{"compound": "rhombohedral In5GaAlP7", "space_group": "#160", "system": "(0001) in-plane biaxial strain of -2.4%", "method": "GGA-PBEsol", "CBM effective mass [m₀]": 0.09}
{"compound": "tetragonal CsNaBr2", "space_group": "#129", "system": "(001) in-plane biaxial strain of +1.5%", "method": "HSE06+BSE", "n_BSE(589 nm)": 1.824}
{"compound": "monoclinic ZnAl2ZrN4", "space_group": "#6", "method": "MACE-MPA-0+D3(BJ) (machine-learned potential)", "atomic volume [Å^3/atom]": 12.0}
{"compound": "triclinic Mg2ZnCdO4", "space_group": "#1", "system": "P1 ordering", "method": "SCAN", "remark": "doubtful: it includes the strain energy of another functional's geometry", "E − E(C2/m ordering) [meV/atom]": 1.758}
{"compound": "Mn3Co2", "space_group": "C2/c", "method": "MACE-MPA-0 (machine-learned potential)", "atomic volume [Å^3/atom]": 10.6}
{"compound": "Zr2SiC", "space_group": "P63/mmc", "system": "+0.5% biaxial strain in the (0001) plane", "method": "r²SCAN", "out-of-plane strain normal to (0001) [%]": -0.377}
{"compound": "rhombohedral Pb4SnSTe4", "space_group": "#166", "method": "r²SCAN-L", "remark": "doubtful", "CBM effective mass [m₀]": 0.16}
{"compound": "paraguanajuatite (Bi2Se3)", "method": "rMGGAC", "theoretical band gap [eV]": 1.10, "measured": "band gap = 0.22 eV (rhombohedral tetradymite, 10 K, luminescence)"}